Computed values

monoclinic Al₅As₇In₃P [Pm, #6] by DD-r2SCANH → calculated width of the largest electronic gap close to EF 2.103 eV, calculated HOMO-LUMO gap 2.103 eV
B7N4P3 [Imm2], Si substituting for B (site 5 of 7), 7.14% Si by WC → calculated width of the largest electronic gap close to EF 0.349 eV, calculated HOMO-LUMO gap 0.000 eV
triclinic AlAsGaSb [P1, #1], neutral As monovacancy (site 2 of 3), 36-atom supercell by r²SCAN → calculated width of the largest electronic gap close to EF 0.276 eV, calculated HOMO-LUMO gap 0.000 eV
GaRhSe₃, Sn-for-Ga substitution in a sheet, 1 of 4 replaced by HSE12s (remark: doubtful: a missing or small moment may come from starting with too little spin, or none) → calculated width of the largest electronic gap close to EF 0.805 eV, total spin magnetic moment of the cell 0.000 Bohr magnetons, largest local magnetic moment (spin contribution) 0.000 Bohr magnetons
trigonal Hf₂Pt₂S₃Se₅ [P3m1, #156] by TASK → calculated width of the largest electronic gap close to EF 0.794 eV, calculated HOMO-LUMO gap 0.794 eV
triclinic GaIn₅P₆ [P1, #1] by HSE → calculated width of the largest electronic gap close to EF 1.509 eV, calculated HOMO-LUMO gap 1.509 eV
monoclinic F₄H₄O₂RbV [C2/c, #15], neutral F monovacancy (site 2 of 2), 24-atom supercell by HSE (remark: doubtful) → calculated width of the largest electronic gap close to EF 2.432 eV
triclinic BiO₄Ta [P1̄, #2] by HSE → calculated width of the largest electronic gap close to EF 4.079 eV, calculated HOMO-LUMO gap 4.079 eV; vs experiment: band gap = 2.77 eV (powder, UV-visible diffuse reflectance)
rhombohedral Cr₃GaMg₂S₈ [R3̄m, #166], neutral Cr on the Mg site, 28-atom supercell by HSE (remark: not the ground state; doubtful) → calculated width of the largest electronic gap close to EF 0.285 eV
tetragonal O₅PTa [P4/nmm, #129], neutral Ta monovacancy, 28-atom supercell by HSE (remark: doubtful) → calculated width of the largest electronic gap close to EF 2.116 eV, calculated HOMO-LUMO gap 0.193 eV, total spin magnetic moment of the cell 1 Bohr magnetons
orthorhombic O₃SrZr [Pnma, #62], Mo-for-Zr substitution, doped with 25% molybdenum by r2SCAN+SOC → calculated width of the largest electronic gap close to EF 2.010 eV, calculated HOMO-LUMO gap 0.000 eV
monoclinic S₂Sr [C2/c, #15], neutral Sr monovacancy, 24-atom supercell by ωB97X (remark: doubtful: the moment doesn't fit the electron count, so bands are partly filled on this k-mesh) → calculated width of the largest electronic gap close to EF 2.423 eV, calculated HOMO-LUMO gap 0.000 eV, total spin magnetic moment of the cell 1 Bohr magnetons, largest local magnetic moment (spin contribution) 0.226 Bohr magnetons; vs experiment: S2Sr (C2/c): band gap = 2.47 eV (nanostructure, diffuse reflectance)